DFT results

crystal, space group, case, measured, functional, remark, highest phonon wavenumber at q = 0 (without LO–TO splitting) [1/cm]
In₂SnS₅, P1, -, -, PET-MAD-S 1.6 (machine-learned potential), without LO-TO splitting, 378
WRu₃Cu₂, P4/mmm, -, -, PET-OMAD-S (machine-learned potential), without LO-TO splitting, 252
Ti₃Mo₂Pd, P4/mmm, -, -, PBEsol, without LO-TO splitting, 293
CsCl-type MnRh, -, "+2.4% equibiaxial strain in (110), other strain components zero", -, r²SCAN, without LO-TO splitting, 221
BiSeBr, P6₃mc, (0001)-plane biaxial strain: +2.25%, "BiSeBr (Pnma): highest zone-centre phonon = 180 cm⁻¹ (film, Raman)", vdW-DF3-opt1, without LO-TO splitting, 178
V₂Al₃, C2/m, -, -, SevenNet-l3i5 (machine-learned potential), doubtful: it relaxed to a cell whose proportions differ from the given one's by over 8%; without LO-TO splitting, 351
LaZrZn₂Sb₂, P3̄m1, -, -, HSE06, without LO-TO splitting, 207
Sr₂OI₂, Ibam, -, -, r²SCAN+D4, without LO-TO splitting, 454
HgGaAsS, R3m, -, -, LDA, without LO-TO splitting, 327
NbAu₂, I4/mmm, -, -, vdW-DF3-opt1, without LO-TO splitting, 190
Ti₄Ni₄In₂BiSb, I4̄, -, -, PBEsol, without LO-TO splitting, 263
V₃Pb, Pm3̄n, using the V₃Pt cell parameters, -, r²SCAN, without LO-TO splitting, 307